Q: What does MACE-MPA-0 (machine-learned potential) give for Fe2AsI [R3m, rhombohedral]?
A: The volume is 23.3 Å³ per atom.

Q: What does DFT (r2SCAN) give for YTaN2O [P4mm]?
A: The volume is 13.6 Å³ per atom.

Q: What does hybrid DFT (HSE06) give for RuOsZr8 [P-1, triclinic] (ε_[001] = +0.8%, uniaxial)?
A: The volume is 20.8 Å³ per atom.

Q: What does r2SCAN+D3(BJ) give for Zr5SSe9 [P3m1, trigonal] ((0001) plane strained biaxially by -2%)?
A: The volume is 24.5 Å³ per atom.

Task: estimate the DFT-LDA result for MgCdSe2 [P3m1].
Answer: volume 26.1 Å³ per atom

Q: What does DFT (PBEsol) give for Pb5S3SeTe [R3m, rhombohedral]?
A: The volume is 27.7 Å³ per atom.

Task: estimate the PET-OMAD-S (machine-learned potential) result for SiGe7 [Cm].
Answer: volume 22.4 Å³ per atom

Q: What does DFT (r2SCAN) give for AlCu5Ni6 [Immm, orthorhombic] (ε_[010] = +1%, uniaxial)?
A: The volume is 11.0 Å³ per atom.

Q: What does DFT-LDA give for MgZrZn [P4/nmm]?
A: The volume is 18.5 Å³ per atom.

Task: estimate the DFT (r2SCAN) result for Zn2CdMgO4 [R3m, rhombohedral] (ε_[0001] = +1%, uniaxial).
Answer: volume 12.9 Å³ per atom

Task: estimate the rVV10 result for C9H7P3 [P-1] (-1% biaxial strain in the (001) plane).
Answer: volume 12.8 Å³ per atom

Task: estimate the SevenNet-0 (machine-learned potential) result for Co2Fe2Mn3 [R3m, rhombohedral] ((0001) plane strained biaxially by +0.5%).
Answer: volume 10.8 Å³ per atom

Q: What does PET-OMAD-S+D3(BJ) (machine-learned potential) give for BiSbS4 [P1, triclinic]?
A: The volume is 21.4 Å³ per atom.

Task: estimate the r2SCAN+D3(BJ) result for GaLiSe2 [P4/nmm, tetragonal] (ordered Pccm structure with 0% unlike-atom pairs).
Answer: volume 19.5 Å³ per atom
Experimentally, GaLiSe2 (Pna21) has a volume of 22.98 Å³/atom (diffraction).

Q: What does TPSS give for Ga3Al2P4As [R3m]?
A: The volume is 21.1 Å³ per atom.

Q: What does MACE-MPA-0+D3(BJ) (machine-learned potential) give for Mg2GeO4 [C2/m, monoclinic]?
A: The volume is 10.0 Å³ per atom.
Measurements on Mg2GeO4 (Fd-3m) find a volume of 10.01 Å³/atom (diffraction).

Task: estimate the DFT (PBEsol) result for U3O8 [P-62m].
Answer: volume 14.8 Å³ per atom
As measured, U3O8 (C222) has a volume of 15.08 Å³/atom (diffraction).

Q: What does r2SCAN+D3(BJ) give for cinnabar-type HgSe [P3221] (at 1 GPa)?
A: The volume is 25.5 Å³ per atom.
Measurements on HgSe (F-43m) at ambient pressure find a volume of 28.15 Å³/atom (diffraction).

Q: What does DFT (r2SCAN) give for MgAg2ZrSe4 [I-4] (+2.4% biaxial strain in the (001) plane)?
A: The volume is 27.7 Å³ per atom.

Q: What does DFT (r2SCAN) give for CsLuTe2 [P63/mmc]?
A: The volume is 38.3 Å³ per atom.

Q: What does DFT (PBEsol) give for Ti5Ir4Al [P4/mmm]?
A: The volume is 14.9 Å³ per atom.

Q: What does r2SCAN-L give for Al3Cu2Pd [P4/mmm, tetragonal] ((001) plane strained biaxially by +1.6%)?
A: The volume is 13.6 Å³ per atom.

Q: What does MS2 give for Ba3GeO5 [P-43m, cubic]?
A: The volume is 19.3 Å³ per atom.

Q: What does rVV10 give for C14H14Cl2N2O4Pt [C2/c, monoclinic] (under 4.5 GPa pressure)?
A: The volume is 9.0 Å³ per atom.
In the lab, C14H14Cl2N2O4Pt (C2/c) at ambient pressure shows a volume of 10.99 Å³/atom (150 K, diffraction).

Task: estimate the hybrid DFT (HSE06) result for LiBaSeF [P4/nmm, tetragonal].
Answer: volume 21.5 Å³ per atom

Q: What does r2SCAN+D3(BJ) give for AlSBr [P21/m, monoclinic]?
A: The volume is 26.4 Å³ per atom.

Q: What does DFT (r2SCAN) give for AlMg2Si2 [Immm, orthorhombic] (ε_[010] = +0.8%, uniaxial)?
A: The volume is 18.0 Å³ per atom.

Q: What does DFT (PBEsol) give for YAl5As5Se [P1]?
A: The volume is 19.2 Å³ per atom.

Task: estimate the r2SCAN+rVV10 result for GaScY6N8 [P2/m, monoclinic].
Answer: volume 13.6 Å³ per atom

Task: estimate the MEAM (force field) result for Al2Pd [Fm-3m, cubic] (under 4 GPa pressure).
Answer: volume 15.1 Å³ per atom

Task: estimate the SevenNet-0 (machine-learned potential) result for PbGe7SeTe7 [Cm, monoclinic] (ε_[100] = -1.5%, uniaxial).
Answer: volume 28.7 Å³ per atom

Task: estimate the DFT (PBEsol) result for Al4InNAs4 [R3m, rhombohedral].
Answer: volume 21.2 Å³ per atom